DFT results

DFT (PBEsol) predicts that tetragonal ZnCdO2 (space group P4/mmm) ((100) biaxial strain, ε∥ = +3.6%, ε⊥ = 0) (remark: without LO-TO splitting) has a highest zone-center phonon of 394 cm⁻¹.

DFT (PBEsol) gives rhombohedral LaBi2FeO6 (space group R3) (external pressure of 20 GPa) a theoretical band gap of 0.78 eV.

DFT (PBEsol) predicts that orthorhombic Ag3Cu3Sn2 (space group Pmm2) (-2% (001) biaxial strain) (remark: doubtful) has an energy relative to the unstrained cell of 5.265 meV/atom.

RPBE predicts that trigonal Y2S2Se (space group P-3m1) has a hole mass (harmonic mean over directions) of 1.367 m_e.

BLYP gives monoclinic NbTi3O8 (space group C2/m) (-1.2% (100) biaxial strain) a theoretical band gap of 0.00 eV.

DFT (PBEsol) predicts that orthorhombic CoAgCu2 (space group Pmm2) (uniaxial strain ε = +0.8% along [001]) has a longest distance from Co to its first shell of neighbours of 2.675 Å.

SCAN predicts that monoclinic BaSb2 (space group P21/m) (remark: doubtful) has a density of states within about 0.2 eV of the Fermi level of 0.104 states/eV per atom.

DFT-LDA predicts that orthorhombic Ni3Sb has a density of states within about 0.2 eV of the Fermi level of 0.780 states/eV per atom.

MACE-MPA-0 (machine-learned potential) gives BiTiO3 (space group Pm-3m) a longitudinal speed of sound in a polycrystal of 5.733 km/s, a transverse speed of sound in a polycrystal of 2.801 km/s and an elastic Debye temperature of 404.0 K.

PBE0@PBE gives trigonal Ga2Al3BN6 (space group P3m1) a theoretical band gap of 4.81 eV.

r2SCAN meta-GGA gives C15 Laves phase BaPd2 (+1.6% (001) biaxial strain) a volume of 21.7 Å³ per atom.

PBE+U predicts that rhombohedral RbMnP3O9 (space group R3) has a volume of 17.0 Å³ per atom.

DFT (PBE) predicts that HfTiS4 (space group P-3m1) (remark: doubtful: the gap is so narrow that the bands may be crossed or inverted) has a theoretical band gap of 0.11 eV.

DFT (PBEsol) predicts that Sr2TiNbO6 (space group P4/mmm) has a formation energy of -3.10 eV per atom.

DFT-LDA predicts that orthorhombic tin monoxide (space group Cmc21) (remark: doubtful: it relaxed to a cell whose proportions differ from the given one's by over 8%) has a volume of 16.4 Å³ per atom. Measurements on it find a volume of 19.88 Å³/atom (diffraction).

SCAN gives rhombohedral AlCu (space group R-3m) a density of states within about 0.2 eV of the Fermi level of 0.316 states/eV per atom and a mean Fermi velocity of 9.459 10⁵ m/s.

PBE+D3(BJ) gives orthorhombic WMo2VS8 (space group Pmm2) (-1.5% (100) biaxial strain) a longest distance from S to its first shell of neighbours of 2.403 Å and a strain normal to the (100) plane of 0.446 %.

DFT (PBE) gives a free-standing 2D crystal of MoReS4 (under an in-plane biaxial strain of +4%) a density of states within about 0.2 eV of the Fermi level of 0.433 states/eV per atom, an energy relative to the unstrained cell of 18.58 meV/atom and a mean in-plane stress, positive in tension of 2.905 N/m.

vdW-DF-cx gives a free-standing 2D crystal of magnesium iodide (+1.6% in-plane uniaxial strain perpendicular to the shortest lattice vector, other dimensions fixed) (remark: without LO-TO splitting) a highest zone-center phonon of 301 cm⁻¹.

DFT (PBE) gives orthorhombic CaMgB8 (space group Pmn21) a formation energy of -0.21 eV per atom.

PBE+D3(BJ) predicts that monoclinic Mo4S5Se3 (space group Pm) (Pm-type order, 50% pairs of dissimilar atoms) has a formation energy of -0.89 eV per atom.

HSE06 hybrid DFT gives orthorhombic MnCd3SeTe3 (space group Amm2) (external pressure of 4 GPa) a magnetic moment of 0.62 μB per atom.

DFT (PBE) gives a free-standing 2D crystal of W2Se3Te a mean distance to the nearest neighbour of 2.580 Å, a height between the outermost atoms of 3.571 Å, a lattice constant a of 3.380 Å, a lattice constant b of 5.841 Å and a mean distance from the W site to its 6 nearest neighbours of 2.599 Å.

HSE06@PBE predicts that a sheet of Ge3Si3P4As2 (+4% biaxial strain in its plane) (remark: doubtful) has an ionization energy of 5.90 eV.